Computed values

NiPtAg$_{2}$Cu$_{4}$ in P4/mmm, tetragonal, -2.4% (001) biaxial strain; PET-OMAD-S (machine-learned potential); volume 13 Å³/atom
Li$_{6}$CSe in R-3m, rhombohedral; PBEsol; volume 12 Å³/atom
LiSe2O2Cl in Imm2; PBE+D3(BJ); volume 22 Å³/atom
NbSnS$_{4}$ in P-6m2, hexagonal; PBE+D3(BJ); volume 20 Å³/atom
thallium monoselenide in F-43m, cubic; PET-OMat-S (machine-learned potential); volume 38 Å³/atom [measured: TlSe (I4/mcm): volume = 28.02 Å³/atom (diffraction)]
RuCoPtAg in Pmmm, orthorhombic; MACE-MPA-0 (machine-learned potential); volume 15 Å³/atom
GeSi$_{5}$N$_{8}$ in I-4, tetragonal, under uniaxial strain of -1.5% in the [110] direction; LDA; volume 10 Å³/atom
R8 elemental silicon; MACE-MPA-0 (machine-learned potential) (remark: doubtful: this method may have relaxed the cell to another structure than the given one); volume 18 Å³/atom [measured: Si (Fd-3m): volume = 20.02 Å³/atom (diffraction)]
Sn$_{3}$GeSi$_{2}$N$_{8}$ in Pm, monoclinic, -1.2% (001) biaxial strain; PET-MAD-S 1.6 (machine-learned potential); volume 13 Å³/atom
In$_{4}$Ga$_{4}$SSe$_{7}$ in Pm, monoclinic, under uniaxial strain of -1.2% in the [010] direction; CHGNet 0.3.0+D3(BJ) (machine-learned potential); volume 26 Å³/atom
CdCl2 in R-3m, -1.5% uniaxial strain along [1-100]; PBE+D3(BJ); volume 25 Å³/atom [measured: unstrained CdCl2 (R-3m): volume = 24.94 Å³/atom (diffraction)]
AgInW2O8 in P2/c, -2.4% biaxial strain in the (001) plane; MACE-MPA-0 (machine-learned potential); volume 13 Å³/atom [measured: unstrained AgInW2O8 (P2/c): volume = 12.95 Å³/atom (diffraction)]
Cd5Pb3Te8 in Cm; PET-OMAD-S (machine-learned potential); volume 35 Å³/atom
InGaSeTe in R3m, rhombohedral, -2.4% (0001) biaxial strain; PET-OMat-S+D3(BJ) (machine-learned potential); volume 28 Å³/atom
In2AlP2As in P3m1, at 1 GPa; GFN1-xTB (tight binding); volume 24 Å³/atom
HfZr in Cmmm, at 1.5 GPa; PBE; volume 22 Å³/atom
Sr$_{2}$HfTiO$_{6}$ in Amm2, orthorhombic; MACE-MPA-0 (machine-learned potential); volume 13 Å³/atom
Mo$_{2}$SSe$_{3}$ in P3m1, trigonal; PBE+D3(BJ); volume 19 Å³/atom
Ga$_{6}$AsSb$_{5}$ in Cm, monoclinic; LDA; volume 27 Å³/atom
InGaSbAs in R3m, rhombohedral; PBEsol; volume 29 Å³/atom
TaNbC2 in Cm; PBE; volume 11 Å³/atom
indium(II) telluride in R3m, rhombohedral; PBE+D3(BJ); volume 35 Å³/atom [measured: InTe (Fm-3m): volume = 29.22 Å³/atom (diffraction)]
hexagonal close-packed zinc metal, under uniaxial strain of +1% in the [0001] direction; r²SCAN; volume 14 Å³/atom [measured: unstrained Zn (P63/mmc): volume = 15.21 Å³/atom (diffraction)]
SnGe in P3m1, trigonal, +1% (0001) biaxial strain; LDA; volume 29 Å³/atom
Sr$_{2}$PbTi$_{3}$O$_{9}$ in P4/mmm, tetragonal, external pressure of 16 GPa; PET-OMat-S (machine-learned potential); volume 11 Å³/atom
potassium hexabromoselenate(IV) in Fm-3m, cubic, under uniaxial strain of -1% in the [111] direction; MACE-MPA-0+D3(BJ) (machine-learned potential); volume 32 Å³/atom [measured: unstrained K2SeBr6 (Fm-3m): volume = 30.91 Å³/atom (diffraction)]
Mg$_{14}$SiBi in Amm2, orthorhombic, -1.5% (001) biaxial strain; PET-OMAD-S (machine-learned potential); volume 22 Å³/atom
Ti$_{3}$Se$_{2}$O$_{4}$ in C2, monoclinic; MACE-MPA-0 (machine-learned potential); volume 25 Å³/atom
Re$_{13}$FeB$_{6}$ in P3m1, trigonal; PBE; volume 12 Å³/atom
titanium orthosilicate in Cmmm, orthorhombic, external pressure of 5 GPa; rigid-ion Morse (force field); volume 9 Å³/atom
Cd$_{3}$S$_{2}$Se in P3m1, trigonal; PBEsol; volume 26 Å³/atom
Hg2PbS2Se in I-4m2; PBE+D3(BJ); volume 30 Å³/atom